First-principles data

formula  space group  system  method  remark  computed direct band gap [eV]  measured
YCuOSe (1 0 0)  P4/nmm, No. 129  slab thickness = 9.6 Å  HISS  -  1.982  bulk YCuOSe (P4/nmm): optical gap = 2.58 eV (polycrystal, bulk sample)
ordered In0.2Al0.8P (1 0 0)  I-4, No. 82  slab thickness = 4.4 Å  hybrid DFT (HSE06)  -  1.508  -
ZnMoO4  P2/c  (110) surface, 3.6 Å film  DFT (r2SCAN)  -  3.628  bulk ZnMoO4 (wolframite, P2/c): band gap = 3.22 eV
LiO  Pnma, No. 62  -  HSE12s  -  6.178  LiO (P63/mmc): optical gap = 3.0 eV (powder, 295 K, UV/Vis diffuse reflectance)
SnO2  P-3m1  sheet, 1 layer  HSE06@PBE  -  4.973  bulk SnO2 (rutile, P42/mnm): band gap = 3.8 eV (powder, UV-vis-NIR diffuse reflectance)
InS  R-3m  sheet, 4 layers  HSE06+D3  -  1.952  bulk InS (orthorhombic, Pnnm): smallest direct gap = 2.58 eV (single crystal, 10 K, optical absorption)
BeGeN2  -  (110) film, around 7 Å in thickness, indices relative to the ordered structure's axes, outermost Be exchanged for Ca  hybrid DFT (HSE06)  -  1.987  -
Ca2AsH  P4/nmm  (100) surface, 8.7 Å film  hybrid DFT (HSE06)  -  2.104  -
SnHgSe2  R3m  sheet, 2 layers  HSE06+D3(BJ)  -  0.321  -
In2AlAs2Sb (1 0 0)  I-4m2, No. 119  slab thickness = 10.8 Å  DFT (r2SCAN)  -  0.923  -
HfFeIrGa  F-43m, No. 216  -  hybrid DFT (HSE06)  -  1.120  -
NaLiZnSe2 (1 1 0)  C2/m, No. 12  slab thickness = 15.2 Å  optPBE-vdW  -  1.762  -
La2Zr2O5Te2  I4/mmm  -  hybrid DFT (HSE06)  -  1.821  -
TlGeSbBr6 (11-20)  P312, No. 149  slab thickness = 3.6 Å  hybrid DFT (HSE06)  doubtful: the cells may differ in a second way, such as a distortion that only some of them made, so their differences needn't come from the stated change  3.045  -
BaCuPS4  I-4, No. 82  -  HISS  -  3.921  -
HgGeSe (11-20)  P3m1, No. 156  slab thickness = 9.8 Å  WC  -  0.956  -
CsI2Br  Pnma, No. 62  -  HSEsol  -  2.870  -
SnGeO3  R-3, No. 148  sheet, 2-layer  DFT (LDA)  -  3.003  -
RbGeSbBr6 (11-20)  P312, No. 149  slab thickness = 7.2 Å  HLE16  -  3.014  -
CdZn4S2Te3  Cm  (010) surface, 6.2 Å film  DFT (r2SCAN)  -  2.351  -
GaBr2  -  (001) film, thickness ≈ 10 Å  hybrid DFT (HSE06)  -  4.034  -
ordered Hg0.5Zn0.5Te  Pmn21, No. 31  -  HISS+SOC  -  0.887  -
CsPbBiCl6  P312  -  PBEsol+D3(BJ)  -  3.413  -
BiPO4  Cmcm  -  hybrid DFT (HSE06)  -  5.485  -
double perovskite Ca2AlNbO6 (0 1 0)  -  slab thickness = 8.1 Å  HISS  -  5.031  -
In2Ti2O7 (1 1 0)  C2/m, No. 12  slab thickness = 15.6 Å  hybrid DFT (HSE06)  -  4.595  -
ScAgSe2  P-3m1  (10-10) surface, 16.7 Å film  hybrid DFT (HSE06)  -  1.749  -
ordered Zr0.5Ti0.5O2 (1 1 0)  I41md, No. 109  slab thickness = 4.7 Å  HSEsol  -  5.448  bulk Zr0.5Ti0.5O2 (alloy, Pbcn): band gap = 3.65 eV (diffuse reflectance at room temperature)
YO2 (0 1 0)  C2/m, No. 12  slab thickness = 3.7 Å  hybrid DFT (HSE06)  -  4.153  -
Hf2Ni2AlSb  I-42d, No. 122  -  DFT (r2SCAN)  -  0.659  -
ordered ZnS0.25Te0.75  I-42m, No. 121  -  HSE12s  doubtful: differences from other cells or methods may come from unequal k-meshes, smearings or other settings  2.285  -
CdHgSSe  Pmn21  (100) surface, 10.6 Å film  BEEF-vdW  -  1.068  -